Simulation summary

When CaCdP4Si2 [I-4] is calculated with HSE, the calculated Eg is 1.58 eV.
When hexagonal Bi2Ge2Te5 is calculated with HSE (remark: without spin-orbit coupling), the calculated Eg is 0.93 eV.
We ran HSE on Ba3Sn2O7 [I4/mmm] and found that its calculated Eg is 3.61 eV.
We ran r2SCAN+U on O8Si2V3 [Pc] and found that its calculated Eg is 0.60 eV.
When C6Hf5Nb [C2/m] is calculated with r²SCAN, the calculated Eg is 0.00 eV.
When Sr2GeSe4 [Ama2] is calculated with HSE, the calculated Eg is 2.75 eV. In the lab, it shows a band gap of 2.0 eV (optical).
We ran HSE on Cd2O6SbSc [P21/c] and found that its calculated Eg is 3.70 eV.
We ran r2SCAN+U on Ba3Fe3SbSi2O14 [P321] and found that its calculated Eg is 2.93 eV.
When Ba2ClSb [R-3m] is calculated with HSEsol, the calculated Eg is 1.37 eV.
When Ge3O6W [C2/c] is calculated with HSE, the calculated Eg is 3.41 eV.
When BS [P63/mmc] is calculated with HSE, the calculated Eg is 2.95 eV. Experiment gives BS (rhombohedral layered r-BS, R-3m) a band gap of 3.1 eV (powder, 300 K, UV-visible absorption spectroscopy).
We ran r2SCAN0 on Ba3O5Ti [I4/mcm] and found that its calculated Eg is 5.19 eV.
We ran HSE on Ba5Ga6O14 [P21/c] and found that its calculated Eg is 4.75 eV.
We ran r²SCAN on Au3Cd [Pm-3m] and found that its calculated Eg is 0.00 eV.
When Ag4Pd3 [Immm] is calculated with r²SCAN, the calculated Eg is 0.00 eV.
When Sn2O3 [R-3] is calculated with QSGW, the calculated Eg is 5.17 eV.
When Cu2ZnSnTe3Se [Cm] is calculated with HSE, the calculated Eg is 0.39 eV.
When Ruddlesden–Popper Ba3O7Zr2 is calculated with B3LYP, the calculated Eg is 5.04 eV.
When AgGeNd3Se7 [P63] is calculated with an optimally tuned hybrid (remark: 4f levels left out), the calculated Eg is 2.49 eV.
When CoNd5Te2 [I4/mcm] is calculated with r²SCAN (remark: 4f levels left out), the calculated Eg is 0.00 eV.
We ran DD-r2SCANH with spin-orbit coupling on Ga2Al4O9 [P-3c1] and found that its calculated Eg is 8.38 eV.
We ran HSE on LuNaS2 [R-3m] and found that its calculated Eg is 3.30 eV.
We ran HSE on Ca2Ge [Pnma] and found that its calculated Eg is 0.71 eV.
When β-MgMoO4 is calculated with HSE, the calculated Eg is 5.17 eV. In experiments on it, the band gap is 4.97 eV (single crystal, optical absorption edge).
When CaTe4Y2 [C2/m] is calculated with HSE, the calculated Eg is 1.64 eV.
When CN4Th2 [P-3m1] is calculated with HSE, the calculated Eg is 3.14 eV.
We ran r2SCAN+rVV10 on InLa4Sb2 [I-42d] and found that its calculated Eg is 0.00 eV.
When Ba4Cu3Mn2O4S4 [Ibam] is calculated with r²SCAN, the calculated Eg is 0.00 eV.
We ran HSE on ordered CdSe0.5S0.5 [I-42d] and found that its calculated Eg is 1.75 eV.
When AgCo4InSe8 [F-43m] is calculated with HSE, the calculated Eg is 0.94 eV.
When Pr2BiN [P4/nmm] is calculated with r²SCAN (remark: 4f levels left out), the calculated Eg is 0.00 eV.
We ran r²SCAN on SnTe2 [P-3m1] and found that its calculated Eg is 0.00 eV.